Computed values

rhombohedral K<sub>2</sub>LiP (R3m) / DFT (PBEsol) / stiffness matrix element C44: 5.32 GPa / Voigt-Reuss-Hill Poisson ratio ν<sub>VRH</sub>: 0.202
tetragonal Al<sub>3</sub>NiPd<sub>2</sub> (P4/mmm) / DFT (PBEsol) / ρ<sub>ab</sub> (phonon-limited, 300 K): 7.844 μΩ·cm / phonon contribution to the c-axis resistivity at 300 K: 9.409 μΩ·cm / λ<sub>e</sub>-ph: 0.397 / electron mean free path λ (300 K): 13.77 nm
CaN2Cl2 (C2/m), +0.8% biaxial strain in the (001) plane / MACE-MPA-0+D3(BJ) (machine-learned potential) / atomic volume: 27.3 Å^3/atom
rhombohedral GaLa<sub>4</sub>Mg<sub>3</sub> (R-3m) / DFT (PBEsol) (remark: without LO-TO splitting) / highest phonon wavenumber at q = 0 (without LO–TO splitting): 209 cm^-1
cubic CuPtY<sub>2</sub> (Fm-3m) / hybrid DFT (HSE06) / density of states within about 0.2 eV of the Fermi energy: 0.459 states/eV per atom / average band velocity magnitude at E<sub>F</sub>: 7.558 10⁵ m/s
GeSi3 (P-6m2), -1% biaxial strain in the (0001) plane / Tersoff (force field) / atomic volume: 20.3 Å^3/atom
rock-salt GaTe, strained +6.75% in shear between [001] and [110] / DFT (r2SCAN) (remark: doubtful) / strain energy: 8.977 meV atom⁻¹
tetragonal HfN<sub>2</sub>Zn (I-42d) / optB88-vdW / calculated electronic band gap: 2.25 eV
monoclinic ordered HgTeSe<sub>0.5</sub>S<sub>1.5</sub> (Cm) / HSE06+D3 / mean interatomic distance between selenium and its 3 nearest neighbouring atoms: 2.676 angstrom / mean interatomic distance between sulfur and its 3 nearest neighbouring atoms: 2.582 angstrom
delafossite PdCoO2 (R-3m), +3.6% shear strain between [11-20] and [1-100] / DFT (PBEsol) / λ<sub>e</sub>-ph: 0.053 / electron mean free path λ (300 K): 47.14 nm
rhombohedral GeS<sub>4</sub>Sb<sub>2</sub> (R-3m), (0001)-plane biaxial strain: -3% / r2SCAN+rVV10 / out-of-plane strain ε<sub>⊥</sub> for the (0001) orientation: 2.666 %
tetragonal Br<sub>2</sub>Cl<sub>4</sub>K<sub>2</sub>Mn (I4/mmm), (001)-plane biaxial strain: +1.2% / hybrid DFT (HSE06) / atomic volume: 28.7 Å^3/atom
tetragonal CdHfZn<sub>4</sub> (P4/mmm) / PET-MAD-S 1.6 (machine-learned potential) (remark: without LO-TO splitting) / highest phonon wavenumber at q = 0 (without LO–TO splitting): 175 cm^-1
monoclinic Cl<sub>6</sub>Ge<sub>2</sub>Pb (C2/m) / DD-r2SCANH / calculated electronic band gap: 5.24 eV
Cd2SnO4 (Imma), on the lattice of Mg2SnO4 / PBE0 / calculated electronic band gap: 3.20 eV
SrNi2Si2 (I4/mmm), -1.2% biaxial strain in the (001) plane / DFT (r2SCAN) (remark: without LO-TO splitting) / highest phonon wavenumber at q = 0 (without LO–TO splitting): 364 cm^-1
HfTaSnSe6 (P3m1) / r2SCAN+D3(BJ) / density of states within about 0.2 eV of the Fermi energy: 0.276 states/eV per atom
AlPdAu6 (I4/mmm) / LAK (remark: doubtful: it includes the strain energy of another functional's geometry) / heat of formation: -0.10 eV per atom
monoclinic CsNbRb<sub>2</sub>Se<sub>3</sub>Te (Cm) / DFT (PBEsol) / min. optical phonon freq. at Γ (imag. as negative): 32.20 cm^-1
rhombohedral F<sub>6</sub>MnZr (R-3), at the lattice parameters of MnVF<sub>6</sub> / r2SCAN+rVV10 / max. atomic spin moment m<sub>s</sub>: 4.382 μB
trigonal HgMg<sub>2</sub>Te<sub>6</sub>Zn<sub>3</sub> (P3m1) / DFT (PBEsol) / bulk modulus K: 43 GPa
orthorhombic LuO<sub>4</sub>V (Cmcm) / DFT (r2SCAN) / heat of formation: -3.18 eV per atom
cubic LiLuPdSn (F-43m), at the lattice parameters of LiLuNiSn / DFT (PBEsol) / min. optical phonon freq. at Γ (imag. as negative): 160.8 cm^-1
orthorhombic O<sub>3</sub>SrZn<sub>2</sub> (Immm) / DFT (PBEsol) / static dielectric constant κ: 25.9
hexagonal BaO<sub>3</sub>Pd (P6<sub>3</sub>/mmc) / MACE-MPA-0 (machine-learned potential) / atomic volume: 15.4 Å^3/atom
tetragonal CoIr<sub>3</sub>Nb<sub>4</sub> (I4/mmm) / HSE12s / calculated electronic band gap: 0.00 eV
cubic Ag<sub>3</sub>Br<sub>4</sub>Cs (Pm-3m) / DFT (PBEsol) / electron effective mass m*: 0.21 m0
tetragonal SnTe<sub>4</sub>Zn<sub>2</sub> (P-42m) / AM05 / highest phonon frequency at q = 0 for the cell used in the calculation: 205.1 cm^-1
trigonal S<sub>6</sub>SnTaZr (P3m1), at p = 1 GPa / HSE06+D3(BJ) / calculated electronic band gap: 0.00 eV
tetragonal CuTi<sub>2</sub>V (P4<sub>2</sub>/mmc) / OFR2 / density of states within about 0.2 eV of the Fermi energy: 0.873 states/eV per atom
monoclinic Ba<sub>2</sub>CdS<sub>4</sub>Sr (P2/m) / hybrid DFT (HSE06) / calculated electronic band gap: 2.85 eV
tetragonal BCuS<sub>2</sub> (I-42d), +1.5% strain applied along the [001] axis / AM05 / calculated smallest direct gap: 1.744 eV [experiment: unstrained BCuS2 (I-42d): band gap = 3.61 eV (powder, UV-Vis diffuse reflectance)]